1. Ga3SeS2 (C2/m), +1.6% biaxial strain in the (010) plane, other dimensions held: DFT-LDA calculated minimum direct band gap 0.996 eV
2. orthorhombic V₂Nb₃CN₄ (Immm): DFT (PBE) volume per atom 10.2 Å^3/atom
3. Sr2FeNbO6 (P4/mmm), +1.5% biaxial strain in the (110) plane: MACE-MPA-0 (machine-learned potential) volume per atom 13.5 Å^3/atom
4. monoclinic MoTiSe₃Te (P2₁/m), -0.5% uniaxial strain along [100]: r²SCAN+rVV10 calculated bandgap 0.00 eV
5. tetragonal Sr₂CuO₄ (I4/mmm), -1.5% uniaxial strain along [001]: vdW-DF volume per atom 14.0 Å^3/atom
6. trigonal MgP₂H₈ (P3̄m1): rev-vdW-DF2 ρ 1.412 g/cc, nearest-neighbor distance averaged over all atoms 1.580 Å, lattice parameter along the a axis 4.752 Å, length of lattice vector c 5.671 Å, average P-site bond length (4 nearest neighbors) 1.519 Å
7. Ba2NF (P-3m1), +1.5% biaxial strain in the (0001) plane: PW91 orientationally averaged effective hole mass (harmonic average) 2.554 m_0
8. tetragonal ScInN₂ (P4/mmm), +1% uniaxial strain along [110]: DFT (PBEsol) lowest optical phonon frequency at Γ (imaginary shown as negative) 142.7 cm^-1
9. tetragonal Hf₃SnO₈ (P4̄m2): WC electron effective mass 0.43 m_0
10. AlGaN2 (P3m1): rev-vdW-DF2 E_form -0.83 eV atom⁻¹
11. orthorhombic In₂BSb₃ (Imm2): r2SCAN meta-GGA longest B bond length in the first coordination shell 2.460 Å
12. 2H-tungsten(IV) selenide, at 1.5 GPa: optB88-vdW volume per atom 21.0 Å^3/atom; vs lab value: WSe2 (P63/mmc) at ambient pressure: volume 20.26 Å³/atom (diffraction)
13. orthorhombic SrCu₂O₃ (Cmmm), -3% biaxial strain in the (001) plane: SevenNet-l3i5 (machine-learned potential) volume per atom 13.1 Å^3/atom
14. HfNb4C2N3 (R-3m): DFT (PBE) volume per atom 11.2 Å^3/atom
15. rhombohedral VNbCO (R3m): PET-OMAD-S (machine-learned potential) second-order elastic constant C44 56.32 GPa, Poisson's ratio (Voigt–Reuss–Hill average) 0.351, v_L (polycrystal) 6.753 km s⁻¹, polycrystalline shear wave velocity 3.236 km s⁻¹, Debye temperature from elastic constants 501.9 K
16. gallium monoselenide (GaSe), freestanding sheet, +1.5% biaxial strain in its plane: DFT (PBEsol) ionization potential 5.78 eV
17. berndtite (stannic sulfide) (P3̄m1): r²SCAN+D3(BJ) volume per atom 22.9 Å^3/atom
18. orthorhombic Al₄P₂AsSb (Pmm2), +1% uniaxial strain along [010]: SevenNet-l3i5 (machine-learned potential) lowest optical phonon frequency at Γ (imaginary shown as negative) 76.74 cm^-1
19. ZnSn3O4 (P4mm), at 1.5 GPa: DFT-LDA calculated minimum direct band gap 1.567 eV
20. orthorhombic Ta₂NbWO₈ (Imm2), -1.6% biaxial strain in the (001) plane: PET-MAD-S 1.6 (machine-learned potential) strain-induced change in total energy 7.598 meV atom⁻¹, average in-plane stress (tensile positive) -6.619 GPa
21. trigonal Hg₂Zn₆S₇Se (P3m1), +2% biaxial strain in the (11-20) plane: DFT (PBE) volume per atom 22.6 Å^3/atom
22. tetragonal MoTi₃NbN₅ (I4mm): r2SCAN meta-GGA E_form -1.46 eV atom⁻¹
23. monoclinic H₄MgZnO₄ (C2/m), +1.5% uniaxial strain along [010]: PET-OMat-S+D3(BJ) (machine-learned potential) lowest optical phonon frequency at Γ (imaginary shown as negative) 142.6 cm^-1
24. trigonal PtCo₉Al₂ (P3̄m1), at 2.5 GPa: EAM (force field) volume per atom 11.7 Å^3/atom
25. chromium phosphorus tetrasulfide (CrPS₄), freestanding sheet, +1% biaxial strain in its plane: DFT (PBE) calculated bandgap 0.79 eV
26. monoclinic LiLa₂TaO₆ (P2₁/c), +2% biaxial strain in the (001) plane: DFT (PBEsol) volume per atom 13.0 Å^3/atom
27. Co3Ag3Sn2 (P4mm), at 10 GPa: DFT-LDA net spin moment 0.14 μ_B/atom
28. Pb₃GeSSe₂Te, freestanding sheet, -0.75% uniaxial strain along a shortest lattice vector: HSEsol calculated bandgap 1.49 eV
29. rhombohedral CdZnO₂ (R3m), +3% uniaxial strain along [0001]: DFT (PBE) volume per atom 14.7 Å^3/atom
30. trigonal In₂GaN₂As (P3m1), +2% uniaxial strain along [0001]: PET-OMAD-S (machine-learned potential) volume per atom 17.7 Å^3/atom
31. tetragonal germanium oxide, +6.75% shear strain between [100] and [001]: DFT (PBE) nearest-neighbor distance averaged over all atoms 1.866 Å, shortest Ge nearest-neighbour distance 1.866 Å, longest Ge bond length in the first coordination shell 1.948 Å
32. LiOs2CuO6 (R32): MACE-MPA-0 (machine-learned potential) (remark: without LO-TO splitting) top zone-centre optical mode 638 cm^-1